Simulation summary

2H-VS₂
functional: HSE06+D3(BJ)
magnetic moment: 0.3 Bohr magnetons per atom

HfMnIrRh [F4̄3m, no. 216]
functional: vdW-DF-cx+SOC
magnetic moment: 1.2 Bohr magnetons per atom

NbCo₅ [P6̄2m, no. 189], cell parameters taken from MnCo₅
functional: r²SCAN
magnetic moment: 1.0 Bohr magnetons per atom

WVS₃Te [P3m1, no. 156]
functional: HSE03
magnetic moment: 0.2 Bohr magnetons per atom

MnRuNiAl [F4̄3m, no. 216]
functional: r²SCAN+SOC
magnetic moment: 1.0 Bohr magnetons per atom

CaCo₃ZnAl [P2/m, no. 10]
functional: GGA-PBEsol
magnetic moment: 0.5 Bohr magnetons per atom

HfRuFe₄ [F4̄3m, no. 216]
functional: GGA-PBEsol
magnetic moment: 1.4 Bohr magnetons per atom

MnCuZn₆ [P4/mmm, no. 123]
functional: HISS
magnetic moment: 0.5 Bohr magnetons per atom

TbRu₂B₂ [I4/mmm, no. 139]
functional: HSE
magnetic moment: 1.2 Bohr magnetons per atom

FeNi5 [P4/mmm]
functional: GGA-PBEsol
magnetic moment: 0.9 Bohr magnetons per atom

fct CoPt, under uniaxial strain of -1.2% in the [110] direction
functional: BEEF-vdW
magnetic moment: 1.1 Bohr magnetons per atom
lab value: unstrained CoPt (P4/mmm): net moment = 1.2 μB/atom

CoIrAg [I4mm, no. 107]
functional: TPSS
magnetic moment: 0.7 Bohr magnetons per atom

orthorhombic CuGeO₃, under biaxial strain of +0.5% in the (001) plane
functional: optB86b-vdW+U
remark: not the ground state
magnetic moment: 0.2 Bohr magnetons per atom

MnNiIrPt [Pmmm]
functional: r²SCAN
magnetic moment: 1.1 Bohr magnetons per atom

Mn₂PtGe [P4/mmm, no. 123], under uniaxial strain of -2.4% in the [100] direction
functional: HSE
magnetic moment: 2.1 Bohr magnetons per atom

Gd₂YAg₂Al [I4mm, no. 107]
functional: r²SCAN+SOC
magnetic moment: 2.4 Bohr magnetons per atom